First-principles data

Crystal, Space group, Case, observed, Method, Remark, Result
PuRh3, Pm-3m, "(111) surface, 9.1 Å film", -, DFT-LDA, -, work function φ 4.4 eV
W2Se3Te, P-6m2, "neutral Te-on-Se antisite (site 1 of 3), 36-atom cell, from the pure elements", -, SevenNet-0 (machine-learned potential), doubtful: it includes the strain energy of another functional's geometry, defect formation energy 0.8 eV
Pd5ScSb, P4/mmm, "point defect Sc_Sb⁰, 28-atom host supercell", -, LAK, -, N(E) within ~0.4 eV of E_F 0.251 states/eV per atom
MoWSb3, Cm, -, -, r²SCAN, -, formation enthalpy 0.1 eV per atom
TiErGe, P4/nmm, -, "saturation moment per atom 2.767 μB (polycrystal, in a saturating field, 2 K, magnetisation isotherm up to 7 T)", LDA+U, -, magnetic moment per atom 0.8 Bohr magnetons per atom
Fe2Si, P-3m1, "point defect Ru_Fe (next to 8 Fe), substituted fraction x = 1/24", -, r²SCAN, doubtful, "lattice parameter a 3.923 Å; lattice parameter c 4.854 Å; doped-site bond distance d_avg, averaged over the 8 nearest neighbours 2.455 Å; volumetric strain based on volume per atom 1.661 %"
ZnPS3, P-1, "nanosheet, 1-layer-thick film", -, HSE06+D3, -, calculated direct band gap 4.382 eV
CoHfSr2O6, I4/mmm, -, -, PBEsol+DMFT, -, largest lasting magnetic moment of any d shell in the paramagnetic regime 0.990 μB; max. d-shell μ_inst 1.530 μB
MgY3Ag4, P4/mmm, "Sr substituting for Y (site 3 of 3), 1 in 12", -, r²SCAN, -, N(E) within ~0.4 eV of E_F 0.684 states/eV per atom
Al3FeZr2, P63/mmc, -, -, GGA-PBEsol, not the ground state, N(E) within ~0.4 eV of E_F 0.956 states/eV per atom; spin polarisation near the Fermi level 4.02 %; maximum local spin moment 0.309 μB
ordered W0.5Mo1.5N, P-4m2, -, -, rVV10, -, N(E) within ~0.4 eV of E_F 0.611 states/eV per atom
RhIrHfSc, F-43m, "point defect V_Rh⁰, 32-atom host supercell", -, GGA-PBEsol, -, N(E) within ~0.4 eV of E_F 0.563 states/eV per atom
Ca3AgGa3Sn2, P-62m, -, -, r²SCAN, -, V/N 23 A^3/atom
SnSrO3, Imma, "point defect Ir_Sr, substituted fraction x = 1/8", -, r²SCAN, -, total spin moment per cell 3 μB
orthorhombic CaZrO3, Pnma, "Ti substituting for Ca, 1 in 8", -, HSE, -, "lattice parameter a 5.720 Å; unit-cell parameter b 7.997 Å; lattice parameter c 5.567 Å; doped-site bond distance d_avg, averaged over the 8 nearest neighbours 2.577 Å; volumetric strain based on volume per atom -0.895 %"
IrRu2Hf3(101) surface, P4/mmm, 9.2 Å thick film, -, HSEsol, -, N(E) within ~0.2 eV of E_F 0.338 states/eV per atom
orthorhombic perovskite InYO3(001) surface, -, 5.5 Å thick film, -, GGA-PBEsol, -, ionization potential 6.0 eV
PdCoSb2(10-10) surface, P-3m1, 13.7 Å thick film, -, HISS, -, N(E) within ~0.2 eV of E_F 0.406 states/eV per atom
CoRuY2, Fm-3m, -, -, GGA-PBEsol, -, lattice parameter a 6.651 Å; crystal density 7.628 g cm⁻³; average nearest-neighbor distance 2.880 Å; minimum nearest-neighbour distance 2.880 Å
Cd3Mg3S2Te4, P1, "point defect Cl_S (next to 2 Cd and 2 Mg), substituted fraction x = 1/6", -, rVV10, doubtful: it includes the strain energy of another functional's geometry, ΔE_sub 0.5 eV
SnGa4Zn3Ca2, P-4m2, "point defect V_Zn⁰ (5-fold site), 30-atom simulation cell, with respect to the elemental phases", -, GGA-PBEsol, -, defect formation energy 0.9 eV
Sn3Si2C, Cm, -, -, MS2, doubtful: it includes the strain energy of another functional's geometry, formation enthalpy 0.4 eV per atom
SnY5Si2, I4/mcm, "point defect V_Si⁰, 32-atom simulation cell, with respect to the elemental phases", -, PET-OMat-S (machine-learned potential), -, defect formation energy 2.5 eV
Zn4Rh4Mg3Li, Cm, -, -, PET-MAD-S 1.6 (machine-learned potential), -, transverse wave speed c_T in a polycrystalline solid 2.630 km s⁻¹; Debye temperature derived from elastic moduli 361.2 K
BaSbO2Cl, Cmcm, "(100) surface, 8.7 Å film", -, GGA-PBEsol, -, electron affinity (EA) 4.1 eV
epsilon-FeSi, P213, -, "a = 4.486 Å (B20 cubic chiral, single crystal, 300 K, single-crystal X-ray diffraction), density 6.09 g/cm³ (cubic)", r²SCAN, -, lattice parameter a 4.405 Å; crystal density 6.524 g cm⁻³; average nearest-neighbor distance 2.257 Å; minimum nearest-neighbour distance 2.257 Å
Al2ZnTe4, P-42m, "point defect Ga_Al, substituted fraction x = 1/8", -, HSE, -, ΔE_sub 0.4 eV
Zn3Pt, Pm-3m, "point defect H_i⁰, 32-atom host supercell", -, rVV10, -, N(E) within ~0.4 eV of E_F 0.263 states/eV per atom
YAsTe, P4/nmm, "point defect As_Te⁰, 48-atom host supercell", -, r2SCAN+SOC, "doubtful: the cells may differ in a second way, such as a distortion that only some of them made, so their differences needn't come from the stated change", N(E) within ~0.4 eV of E_F 0.276 states/eV per atom
Pd4SiP(110) surface, I41/amd, 8.0 Å thick film, -, GGA-PBEsol, doubtful, N(E) within ~0.2 eV of E_F 0.412 states/eV per atom
PtCo2Ir(11-20) surface, R-3m, 7.9 Å thick film, -, SevenNet-0 (machine-learned potential), -, E_surf 2.3 J m⁻²
NbTi2Mg(110) surface, P4/mmm, 11.7 Å thick film, -, mTASK, -, N(E) within ~0.2 eV of E_F 1.110 states/eV per atom